DFT results

PET-OMat-S (machine-learned potential) run on LiScTa in P63/mmc finished: arithmetic mean of the Voigt and Reuss shear moduli = 28.63 GPa, VRH Young's modulus = 75.39 GPa, second-order elastic constant C11 = 93.82 GPa, second-order elastic constant C12 = 47.39 GPa, second-order elastic constant C13 = 40.62 GPa, second-order elastic constant C33 = 195.2 GPa
PBEsol run on CdZnTiSe4 in I-4, +3% biaxial strain in the (001) plane finished: lattice strain perpendicular to the (001) planes = -3.607 %
PBEsol run on tetragonal RuZrSr2O6 in No. 123 (remark: not the ground state) finished: V/N = 13.0 Å³ per atom
PBE+D3(BJ) run on TaTe2 in P63/mmc finished: formation energy per atom = -0.33 eV atom⁻¹
r2SCAN+rVV10 run on h-boron nitride, uniaxial [1-100] strain of +1.5% finished: calculated minimum vertical band gap = 4.075 eV [measured: BN (hexagonal (h-BN), P63/mmc): smallest direct gap 6.4 eV (film, 300 K, photocurrent spectroscopy)]
PBEsol run on hexagonal Pt5Ca in No. 191 finished: V/N = 17.8 Å³ per atom
PBE+U run on monoclinic Cr2La2GeO9 in No. 12 finished: formation energy per atom = -2.76 eV atom⁻¹
optB88-vdW run on α-titanium in No. 194 finished: lowest Γ-point phonon frequency excluding acoustic modes (imaginary reported as negative) = 124.7 cm^-1